ReSTe (001) surface (F-43m, #216), 10.0 Å thick layer by r2SCAN => work function 4.70 eV
CrB-type niobium monoboride (001) surface (Cmcm, #63), 9.5 Å thick layer by vdW-DF-C09 => work function 3.39 eV [measured: NbB (Cmcm): work function = 3.61 eV (298 K)]
yttrium monochloride (R-3m, #166), two-dimensional (2D) nanosheet, layer count 2 by r²SCAN+D3(BJ) => work function 4.65 eV
BeGeAs2 (R3m), (11-20) surface, 5.8 Å film by RPBE => work function 5.20 eV
Ti2CN (110) surface (P4/mmm, #123), 10.6 Å thick layer by PBE => work function 3.40 eV
NiMnTe2 (10-10) surface (P-3m1, #164), 3.5 Å thick layer by PBEsol => work function 4.58 eV
TiGeSi, (010) film, about 9 Å thick (on the ordered crystal's own axes), with Pd for the outermost Ge by PBE => work function 4.28 eV
cupric oxide (101) surface (P42/mmc, #131), 5.1 Å thick layer by PBE+U => work function 5.30 eV [measured: CuO (C2/c): work function = 5.34 eV (photoelectric threshold of semiconductor, surface possibly not fully clean)]
NiLaMg2 (001) surface (Cmcm, #63), 12.4 Å thick layer by r2SCAN => work function 3.25 eV
Y3Au2 (P4/mbm), (100) surface, 12.1 Å film by r2SCAN => work function 3.51 eV
W3Mo2 (Fmmm), (010) surface, 4.5 Å film by PBE => work function 4.55 eV
Sn2NiAg (10-10) surface (P-3m1, #164), 7.2 Å thick layer by LDA => work function 4.22 eV
Al2CuTi (110) surface (P4/mmm, #123), 8.1 Å thick layer by rev-vdW-DF2 => work function 4.38 eV
WNb (110) surface (Cmme, #67), 9.2 Å thick layer by PBE => work function 3.96 eV
ordered W0.5Mo0.5Te2, two-dimensional (2D) nanosheet by PBE => work function 4.39 eV
NbZrP (001) surface (Pnma, #62), 4.1 Å thick layer by PBEsol => work function 3.93 eV
4Hc-tantalum diselenide, two-dimensional (2D) nanosheet, layer count 4 by PBE+D3(BJ) => work function 5.43 eV [measured: TaSe2 (P63/mmc): work function = 5.5 eV (film, 4 layers, in-situ ultraviolet photoemission)]
TiNbN2 (11-20) surface (P3m1, #156), 8.0 Å thick layer by r2SCAN => work function 3.54 eV
NiAs-type chromium monotelluride (11-20) surface, 6.2 Å thick layer by PBEsol => work function 4.30 eV
SnHfSe2Te2, two-dimensional (2D) nanosheet by PBEsol => work function 5.55 eV
PdCoSi2 (100) surface (P21, #4), 9.3 Å thick layer by PBE => work function 4.60 eV
FeSb2 (Pnnm), (010) surface, 12.9 Å film by PBE (remark: doubtful) => work function 4.63 eV
gallium (010) surface (Cmce, #64), 7.6 Å thick layer by PBEsol => work function 4.32 eV [measured: Ga (Cmce): work function = 4.2 eV (metallic)]
1T-TiSe2 (P-3m1), sheet, 1 layer by PBEsol => work function 5.36 eV
gold (001) surface (Im-3m, #229), 5.0 Å thick layer by PBE => work function 4.88 eV [measured: Au (fcc, Fm-3m): work function = 5.47 eV (single crystal, (001) face)]
VSnSe4 (P2/m), sheet, 1 layer by LDA => work function 5.60 eV
InBiAsSb (11-20) surface (R3m, #160), 6.2 Å thick layer by PBEsol => work function 4.13 eV
TiTaSi2, slab model of the (100) surface, ca. 10 Å thick, in the ordered crystal's own setting by LDA => work function 4.31 eV
ordered Hf0.5Zr0.5Si (010) surface (Pmc21, #26), 5.3 Å thick layer by PBEsol => work function 4.04 eV
silver, slab model of the (0001) surface, ca. 14 Å thick, outermost silver exchanged for nickel by PW91 => work function 4.78 eV
ordered Si1.5Ge0.5C (010) surface (Cc, #9), 10.1 Å thick layer by PBEsol => work function 4.83 eV
titanium monosilicide, slab model of the (100) surface, ca. 7 Å thick, outermost titanium exchanged for zirconium by LDA => work function 3.79 eV